Simulation summary

Crystal; Symmetry; Case; Method; Remark; Result; experiment
tetragonal CuDyOSe; P4/nmm, #129; -; HSE06; 4f levels left out; calculated least direct gap 2.38 eV; -
hexagonal Ba4H6O; P6_3mc, #186; -; r2SCAN+U ΔSCF, scaled to measurement; -; estimated energy of Ce³⁺'s lowest 4f-5d absorption 2.44 eV; -
bcc W; -; -; r2SCAN+rVV10; -; volume 15.8 Å³/atom; volume 15.85 Å³/atom (298 K, diffraction)
Y2InN; Cmcm; -; r²SCAN; -; "density 6.21 g/cm³; energy above competing phases 76 meV/atom; cohesive energy 5.08 eV/atom; states at Fermi level 0.31 per eV per atom"; -
monoclinic Ba2SiTe2S2; P2_1/m, #11; -; HSE06; -; calculated band gap 2.09 eV; -
rhombohedral ordered Cd0.8Zn0.2S; R3m, #160; -; HSE06; -; "calculated least direct gap 2.19 eV; calculated band gap with spin-orbit coupling 2.16 eV; density 4.60 g/cm³; energy above competing phases 21 meV/atom"; -
trigonal PtPd2; P-3m1, #164; -; r²SCAN; -; "shear modulus 59 GPa; Young's modulus 163 GPa"; -
orthorhombic MoVKO6(001) surface; Pnma, #62; -; r²SCAN; -; surface energy 0.35 J/m2; -
PtAg6; R-3m; (0001) surface; r²SCAN; -; surface energy 1.06 J/m2; -
monoclinic Bi5InHg2; Cm, #8; -; the RPA on formation and cohesion (on r2SCAN's orbitals); -; "formation energy by the RPA 0.08 eV per atom; cohesive energy by the RPA 1.90 eV per atom"; -
monoclinic ordered NbIrGe0.5Si0.5(221) surface; P2_1/c, #14; -; r²SCAN; -; work function 4.68 eV; -
monoclinic Ni2CuO4; C2/m, #12; -; r²SCAN; -; "density 6.00 g/cm³; energy above competing phases 81 meV/atom; cohesive energy 4.43 eV/atom; states at Fermi level 0.43 per eV per atom"; -